Simulation summary

According to HSE06 with spin-orbit coupling, Tl2HgSnSe4 (space group I-42m) has a CB-edge spin splitting Δc from HSE06 of 0.000 meV, an Eg (HSE06+SOC) of 0.93 eV, a spin splitting at the top of the valence band with the HSE06 hybrid functional of 0.000 meV, a Rashba spin-orbit coupling parameter at the bottom of the conduction band in HSE06 of 0.05 eV Å, a HSE06 valence-band-edge Rashba constant of 0.00 eV Å and a direct–fundamental bandgap difference ΔEg in HSE06 with SOC of 0.00 eV. Experimentally, Tl2HgSnSe4 (I-42m) has a band gap of 1.26 eV.
According to r²SCAN+rVV10, MoO2Cl2·H2O (space group Pmn21) has a lowest optic-mode frequency ω_opt,min of 59 cm⁻¹ and a frequency of the highest optical mode at the Γ point (LO–TO splitting included) of 3734 cm⁻¹.
At the r2SCAN meta-GGA level, Na2MgO2 (space group Pnma) shows a total magnetic moment per atom of 0.0 Bohr magnetons per atom.
At the r2SCAN meta-GGA level, GdIrH2 (space group P63/mmc) (remark: the magnetic order is undecided) shows a total magnetic moment per atom of 1.7 Bohr magnetons per atom.
According to r²SCAN+rVV10 with independent particles and HSE06's gap, SrGe2S5 (space group Fd-3m) has a spread of the absorption onset energy E_onset between polarisations of 0.00 eV and a linear absorption coefficient at a wavelength of 589 nm of 0.00 per μm.
According to r²SCAN with independent particles and HSE06's gap, Zn2NBr (space group Pna21) has a high-frequency dielectric constant ε∞ in the independent-particle approximation of 4.55, an Abbe coefficient of 21.8, a spread of the absorption onset energy E_onset between polarisations of 0.69 eV and a linear absorption coefficient at a wavelength of 589 nm of 0.00 per μm.
At the r2SCAN meta-GGA level, olivine-type Mg2GeS4 shows a density of 2.87 g/cm³, a formation energy ΔEcp relative to the most competing phases of -38 meV/atom and an energy of cohesion of 3.90 eV per atom.
At the r2SCAN meta-GGA level, Ra3Ga3NbSi2O14 (space group C2) shows a total magnetic moment per atom of 0.0 Bohr magnetons per atom.